[DFT-PBE] ZrNbN2 (P-3m1), C_N (next to 6 Nb), 1 in every 16 substituted: unit cell dimension a = 3.090 Å, c lattice constant = 11.04 Å, average distance from the dopant site to its 6 nearest neighbors = 2.240 Å, relative variation of the volume per atom = 0.238 %
[DFT-PBEsol] Pt3CuAl4 (R3): unit cell dimension a = 6.845 Å, c lattice constant = 8.387 Å
[DFT-PBEsol] MoB2, (11-20) surface slab, thickness t ≈ 11 Å: unit cell dimension a = 3.278 Å, unit cell dimension b = 5.225 Å, average nearest-neighbor distance = 1.939 Å, thickness between the outermost atoms = 9.182 Å
[DFT-PBEsol] HfCrFe2 (P4/mmm): unit cell dimension a = 2.800 Å, c lattice constant = 6.465 Å
[DFT-PBEsol] NiAl (R-3m): unit cell dimension a = 2.702 Å, c lattice constant = 11.61 Å, density = 5.815 g/cm^3, average nearest-neighbor distance = 2.485 Å, minimum atomic pair distance r_min = 2.485 Å [experimental value: NiAl (B2, Pm-3m): density = 5.9 g/cm³ (approximate)]
[DFT-PBE] KAgGeF6 (F-43m), Al_Ge, 1 in every 4 substituted: unit cell dimension a = 8.457 Å, average distance from the dopant site to its 6 nearest neighbors = 1.864 Å, relative variation of the volume per atom = -4.312 %
[DFT (r2SCAN)] MgCdZn3Se5 (Imm2): unit cell dimension a = 4.096 Å, unit cell dimension b = 4.097 Å, c lattice constant = 29.28 Å
[DFT-PBEsol] SnSi2Ge3 (P3m1), Bi_Sn, 1 in every 4 substituted: unit cell dimension a = 4.062 Å, c lattice constant = 10.02 Å, average distance from the dopant site to its 4 nearest neighbors = 2.707 Å, relative variation of the volume per atom = 1.295 %
[DFT-PBE] CuO (P4_2/mmc): unit cell dimension a = 2.944 Å, c lattice constant = 5.160 Å
[DFT (LDA)] Li5ScN2Te (P4/mmm), Ge_Sc, 1 in every 4 substituted: unit cell dimension a = 4.127 Å, c lattice constant = 7.822 Å, average distance from the dopant site to its 2 nearest neighbors = 1.871 Å, relative variation of the volume per atom = 0.459 %
[DFT (LDA)] ScInAlN3 (P3m1), S_N (next to 3 Al and 3 Sc), 1 in every 12 substituted: unit cell dimension a = 3.136 Å, c lattice constant = 7.694 Å, average distance from the dopant site to its 6 nearest neighbors = 2.343 Å, relative variation of the volume per atom = 4.877 %
[DFT-PBE] Na2Re2AsP (P4mm), Se_P, (001)-oriented, in-plane biaxial strain of +3%, 1 of 4 sites doped: unit cell dimension a = 4.085 Å, c lattice constant = 7.060 Å, average distance from the dopant site to its 4 nearest neighbors = 2.549 Å, relative variation of the volume per atom = 0.393 %
[DFT-PBEsol] LiIrGa2 (Fm-3m): unit cell dimension a = 6.033 Å, density = 10.24 g/cm^3, average nearest-neighbor distance = 2.612 Å, minimum atomic pair distance r_min = 2.612 Å [experimental value: a = 6.004 Å (diffraction)]
[DFT-PBEsol] AgCuSn (I4/mmm): unit cell dimension a = 3.977 Å, c lattice constant = 13.25 Å, density = 9.196 g/cm^3, average nearest-neighbor distance = 2.613 Å, minimum atomic pair distance r_min = 2.578 Å
[DFT (r2SCAN)] ordered CdS0.5Se0.5 (P-4m2), P_S, 1 in every 8 substituted: unit cell dimension a = 4.247 Å, c lattice constant = 5.999 Å, average distance from the dopant site to its 4 nearest neighbors = 2.505 Å, relative variation of the volume per atom = -0.032 %
[DFT-PBEsol] full-Heusler Ni2MnSn: unit cell dimension a = 5.962 Å [experimental value: a = 6.052 Å]
[DFT-PBEsol] cattierite (CoS2): unit cell dimension a = 5.398 Å [experimental value: a = 5.535 Å]
[DFT-PBEsol] Sn2CGe (Pmn21): unit cell dimension a = 3.883 Å, unit cell dimension b = 7.996 Å, c lattice constant = 5.506 Å, density = 6.256 g/cm^3, average nearest-neighbor distance = 2.298 Å, minimum atomic pair distance r_min = 2.203 Å
[DFT-PBE] CaHfNP (R3m): unit cell dimension a = 3.511 Å, c lattice constant = 18.80 Å, density = 6.540 g/cm^3, average nearest-neighbor distance = 2.452 Å, minimum atomic pair distance r_min = 2.297 Å
[DFT (r2SCAN)] InGaNAs (R3m): unit cell dimension a = 3.696 Å, c lattice constant = 19.41 Å, density = 5.934 g/cm^3, average nearest-neighbor distance = 2.244 Å, minimum atomic pair distance r_min = 2.162 Å
[DFT-PBEsol] GeSi2C2Sn (I-4m2): unit cell dimension a = 3.475 Å, c lattice constant = 15.21 Å
[DFT-PBEsol] MgZn2O3 (I-4m2): unit cell dimension a = 3.242 Å, c lattice constant = 13.53 Å
[PBE+D3(BJ)] WMo3S6Se2 (P3m1), P_S (site 4 of 6), 1 in every 18 substituted: unit cell dimension a = 3.187 Å, c lattice constant = 24.27 Å, average distance from the dopant site to its 3 nearest neighbors = 2.414 Å, relative variation of the volume per atom = -0.505 %
[DFT (LDA)] NbRu2Al (P4/mmm), Ga_Al, dopant: Ga, 25%: unit cell dimension a = 3.067 Å, c lattice constant = 5.992 Å, average distance from the dopant site to its 8 nearest neighbors = 2.619 Å, relative variation of the volume per atom = 0.136 %
[DFT-PBEsol] GeSi3 (P2/m), B substituting for Si (next to 4 Si), 1 in 24: unit cell dimension a = 6.354 Å, unit cell dimension b = 3.828 Å, c lattice constant = 6.613 Å, average distance from the dopant site to its 4 nearest neighbors = 2.062 Å, relative variation of the volume per atom = -3.028 %
[DFT-PBEsol] shandite-type Ni3Sn2S2, As_Sn (8-fold site), dopant: As, 12.5%: unit cell dimension a = 5.399 Å, c lattice constant = 12.95 Å, average distance from the dopant site to its 8 nearest neighbors = 2.663 Å, relative variation of the volume per atom = -1.441 %
[DFT (r2SCAN)] YTh3P8 (Pm), Se substituting for P (site 7 of 8), 1 in 16: unit cell dimension a = 7.130 Å, unit cell dimension b = 3.838 Å, c lattice constant = 9.475 Å, average distance from the dopant site to its 7 nearest neighbors = 3.040 Å, relative variation of the volume per atom = 1.137 %
[DFT-PBE] GeSi5 (P3m1), In_Si (site 4 of 10), dopant: In, 2.5%: unit cell dimension a = 3.899 Å, c lattice constant = 19.38 Å, average distance from the dopant site to its 4 nearest neighbors = 2.552 Å, relative variation of the volume per atom = 1.200 %
[DFT-PBEsol] Cr3Te4 (C2/m): unit cell dimension a = 13.69 Å, unit cell dimension b = 3.921 Å, c lattice constant = 6.836 Å, density = 6.860 g/cm^3, average nearest-neighbor distance = 2.697 Å, lattice angle β of the conventional cell = 118.4 deg [experimental value: a = 14.02, b = 3.94, c = 6.87 Å (monoclinic, powder XRD, on the paper's own axes)]
[DFT-PBE] ordered Ge0.5Si0.5O2 (P2_1/c), Cr_Ge, 1 in every 8 substituted: unit cell dimension a = 5.167 Å, unit cell dimension b = 4.365 Å, c lattice constant = 5.166 Å, average distance from the dopant site to its 6 nearest neighbors = 1.908 Å, relative variation of the volume per atom = -0.063 %
[DFT (LDA)] Ga15Ge2As10Sb3 (Cm), close pair: unit cell dimension a = 7.017 Å, unit cell dimension b = 12.17 Å, c lattice constant = 16.54 Å, shortest Ge–Ge distance = 3.896 Å
[rev-vdW-DF2] Sn2PtS5Se (P3m1): unit cell dimension a = 3.674 Å, c lattice constant = 16.84 Å